Calculated properties

Sr3GeS4 (Pmn21) by r2SCAN+rVV10 => electron mass (along b) 0.26 m_e, electron mass (along c) 0.27 m_e
PbHgNa2 (F-43m) by DFT-r2SCAN => wavelength (dip in reflectance) 400 nm, reflectance (dip in reflectance) 57 %
Na4Zn2GeSi (Amm2) by DFT-r2SCAN => interband ε2 (0.5 eV) 1.5, interband ε2 (0.75 eV) 1.9, interband ε2 (1 eV) 3.1, interband ε2 (1.25 eV) 3.5, interband ε2 (1.5 eV) 9.0, interband ε2 (2 eV) 16
NaTlNiCl6 (P-31c) by r2SCAN+U+rVV10 => electron density of states mass 0.84 m_e, effective density of conduction states at 300 K 1.9e+19 per cm³, distance to the next conduction band of its spin 0.03 eV, distance to the conduction bottom of the other spin 0.04 eV, hole mass 7.2 m_e, hole density of states mass 11 m_e
pyrite-type CdO2 by DFT-r2SCAN => mean electron effective mass 2.50 m_e
Cs2Rb3KCl6 (C2/m) by r2SCAN+rVV10 => nearest neighbours (K–Cl) 3.23 Å, nearest neighbours (Rb–Cl) 3.23 Å, nearest neighbours (Cs–Cl) 3.38 Å
SnGaAg2 (P2_1/m) by DFT-r2SCAN => field gradient Vzz (Sn) -8.95 ×10²¹ V/m², field gradient's asymmetry (Sn) 0.14
SrMnC2O6 (R-3) by DFT-HSE06 => computed band gap 5.45 eV
MoW2Se2S4 (P3m1) by r2SCAN+rVV10 => electrons per atom (filled shells, S 3p) 4.3, band centre from the valence band top (filled shells, S 3p) -4.13 eV
HfScGe (P4/nmm) by DFT-r2SCAN => quadrupole coupling size (Hf) 204 MHz, highest NQR line (Hf) 43.8 MHz, field gradient Vzz (Ge) -2.12 ×10²¹ V/m², field gradient's asymmetry (Ge) 0.00, quadrupole coupling size (Ge) 10.0 MHz, highest NQR line (Ge) 1.67 MHz
BaAg2SnSb2 (P-3m1) by r2SCAN+rVV10 => field gradient Vzz (Ba) 1.50 ×10²¹ V/m², field gradient's asymmetry (Ba) 0.00, quadrupole coupling size (Ba) 8.54 MHz, highest NQR line (Ba) 4.27 MHz, field gradient Vzz (Ag) 8.14 ×10²¹ V/m², field gradient's asymmetry (Ag) 0.00
ordered Hg0.5Cd0.5Se (R3m) by r2SCAN+rVV10 => bulk modulus 54 GPa
CdCs2Ge (Cmcm) by DFT-r2SCAN => electrons per atom (filled shells, Cs 5p) 6.0, band centre from the valence band top (filled shells, Cs 5p) -10.39 eV, electrons per atom (filled shells, Cd 4d) 10, band centre from the valence band top (filled shells, Cd 4d) -8.87 eV, electrons per atom (filled shells, Ge 4s) 1.8, band centre from the valence band top (filled shells, Ge 4s) -7.37 eV
Ir4CoFe (Cmc2_1) by DFT-r2SCAN => volume 13.4 Å³/atom
Mn2LiKF6 (R3) by r2SCAN+U => nearest neighbours (Li–F) 2.08 Å, nearest neighbours (Mn–F) 2.09 Å, nearest neighbours (K–F) 2.52 Å
Sc4NiGa (P21/m) by DFT-r2SCAN => states at the Fermi level per eV per atom of its element (Sc 3d) 0.83, states at the Fermi level per eV per atom of its element (Ni 3d) 0.32, states at the Fermi level per eV per atom of its element (Ga 4s) 0.013, states at the Fermi level per eV per atom of its element (Ga 4p) 0.28
BiIn (Fm-3m) by r2SCAN+rVV10 => reflectance (450 nm) 82 %, reflectance (550 nm) 84 %, reflectance (633 nm) 83 %, reflectance (650 nm) 83 %
Sn2Ga2Au2Pt (C2/m) by DFT-r2SCAN => unscreened plasma energy of free electrons 6.16 eV, least unscreened plasma energy over polarisations 4.71 eV, lowest plasmon 12.30 eV, plasmonic quality −ε1/ε2 at 633 nm 0.53, sunlight absorbed by an opaque piece 29 %, daylight through a 10 nm film 20 %
Al4FeSc (Pmma) by DFT-r2SCAN => nearest neighbours (Fe–Al) 2.30 Å, nearest neighbours (Sc–Fe) 2.71 Å
Sr3Li4Sb4 (Immm) by r2SCAN+rVV10 => volume 25.8 Å³/atom; vs lab value: volume 26.35 Å³/atom (diffraction)
ZnY5Te4 (I4/m) by r2SCAN+rVV10 => mean Bader charge (Y) 1.64 e, mean Bader charge (Zn) -2.16 e, mean Bader charge (Te) -1.51 e
Zn4Sc (I4/mmm) by DFT-r2SCAN => mean Bader basin volume (Sc) 12.7 Å³, mean Bader basin volume (Zn) 17.3 Å³
Ga3PuB4O12 (C2) by DFT-r2SCAN => nearest neighbours (B–O) 1.36 Å, nearest neighbours (Ga–O) 1.92 Å, nearest neighbours (Pu–O) 2.37 Å
Sn4As6P (Cc) by r2SCAN+rVV10 => field gradient Vzz (P) 0.83 ×10²¹ V/m², field gradient's asymmetry (P) 0.46